First-principles data

Experimentally, ZrMo2 (Fd-3m) has a = 7.596 Å (C15). revTPSS predicts that C15 ZrMo2 (Fd-3m) has a lattice constant a of 7.554 Å.

Experimentally, TbN (Fm-3m) has a = 4.92 Å. RPBE gives cubic terbium mononitride (Fm-3m) a lattice constant a of 4.983 Å.

PBE+D3 predicts that K6Yb3P5S20 (C2/c) has a lattice constant a of 26.896 Å, a lattice constant b of 12.464 Å, a lattice constant c of 25.012 Å and a cell angle β of 117.49 degrees.

Measurements on OsO2 (P42/mnm) find a = 4.51, c = 3.19 Å (tetragonal). DFT (PBE) gives rutile osmium dioxide a lattice constant a of 4.511 Å and a lattice constant c of 3.211 Å.

In experiments on Cs4Ge(P2Se6)2 (Pca21), a = 14.327, b = 7.62, c = 24.63 Å (293 K, diffraction, on the paper's own axes). r2SCAN-L predicts that orthorhombic Cs4Ge(P2Se6)2 (Pca21) has a lattice constant a of 14.639 Å, a lattice constant b of 7.702 Å and a lattice constant c of 24.968 Å.

When CuV2S4 (Fd-3m) is measured, a = 9.82 Å (cubic normal spinel, 150 K, synchrotron powder XRD Rietveld). vdW-DF3-opt2 predicts that cubic CuV2S4 (Fd-3m) has a lattice constant a of 9.759 Å.

As measured, NaBH4 (P42/nmc) has a = 4.332, c = 5.869 Å (10 K, neutron powder diffraction). DFT (LDA) predicts that tetragonal sodium tetrahydroborate (P42/nmc) has a lattice constant a of 4.161 Å and a lattice constant c of 5.665 Å.

As measured, Fe3Ga (Fm-3m) has a = 5.812 Å. DFT (PBE) predicts that D03 Fe3Ga (Fm-3m) has a lattice constant a of 5.758 Å.

As measured, TaC (Fm-3m) has a = 4.455 Å. hybrid DFT (HSE06) predicts that cubic tantalum monocarbide has a lattice constant a of 4.443 Å.

HSE06+D3 gives triclinic potassium dimolybdate (P-1) a lattice constant a of 6.870 Å, a lattice constant b of 7.172 Å, a lattice constant c of 7.489 Å, a cell angle α of 82.42 degrees, a cell angle β of 68.73 degrees and a cell angle γ of 85.88 degrees.

Measurements on Cr5B3 (I4/mcm) find a = 5.473 Å (tetragonal). HSEsol gives tetragonal Cr5B3 (I4/mcm) a lattice constant a of 5.405 Å and a lattice constant c of 9.926 Å.

Experiment gives EuB6 (Pm-3m) a = 4.184 Å (polycrystal). r2SCAN0 predicts that cubic europium hexaboride (Pm-3m) has a lattice constant a of 4.166 Å.

revPBE predicts that orthorhombic LaAl (Cmcm) has a lattice constant a of 9.547 Å, a lattice constant b of 7.821 Å and a lattice constant c of 5.810 Å.

BEEF-vdW predicts that orthorhombic YAu3 (Pmmn) has a lattice constant a of 5.079 Å, a lattice constant b of 6.320 Å and a lattice constant c of 5.201 Å.

Experimentally, UN (Fm-3m) has a = 4.88 Å (face-centred cubic). hybrid DFT (HSE06) gives UN (Fm-3m) a lattice constant a of 4.924 Å.

When CuInO2 (R-3m) is measured, a = 3.292, c = 17.388 Å (delafossite). rVV10 gives delafossite copper indium oxide (R-3m) a lattice constant a of 3.366 Å and a lattice constant c of 17.561 Å.

Experiment gives RbPSe6 (Pca21) a = 11.776, b = 6.858, c = 11.46 Å (293 K, diffraction, on the paper's own axes). rVV10 predicts that RbPSe6 (Pca21) has a lattice constant a of 12.033 Å, a lattice constant b of 6.825 Å and a lattice constant c of 11.425 Å.

DFT (r2SCAN) predicts that K3Ta2AsSe11 (Cc) has a lattice constant a of 15.054 Å, a lattice constant b of 13.191 Å, a lattice constant c of 10.043 Å and a cell angle β of 100.00 degrees.

Experiment gives SmPO4 (P21/c) b = 6.89 Å (powder X-ray diffraction, on the paper's own axes). HSEsol predicts that SmPO4 (P21/c) has a lattice constant a of 6.298 Å, a lattice constant b of 6.845 Å, a lattice constant c of 7.976 Å and a cell angle β of 126.02 degrees.

As measured, NbSbO4 (Pna21) has a = 5.557, b = 4.932, c = 11.795 Å (diffraction, on the paper's own axes). r2SCAN+D3 predicts that stibiocolumbite (NbSbO4) has a lattice constant a of 5.538 Å, a lattice constant b of 4.891 Å and a lattice constant c of 11.862 Å.

r2SCAN+D4 gives monoclinic Ca2Mg5Si8O22(OH)2 (C2/m) a lattice constant a of 9.798 Å, a lattice constant b of 17.985 Å, a lattice constant c of 5.265 Å and a cell angle β of 104.83 degrees.

In the lab, Y3Al5O12 (Ia-3d) shows a = 12.02 Å (garnet). revPBE+D3 gives YAG (yttrium aluminum garnet) a lattice constant a of 12.026 Å.

Measurements on Ni31Si12 (P321) find a = 6.671 Å (trigonal P321, diffraction). revPBE predicts that Ni31Si12 (P321) has a lattice constant a of 6.710 Å and a lattice constant c of 12.376 Å.

In the lab, GdIr2 (Fd-3m) shows a = 7.55 Å (diffraction). r2SCAN+rVV10 predicts that C15 GdIr2 has a lattice constant a of 7.538 Å.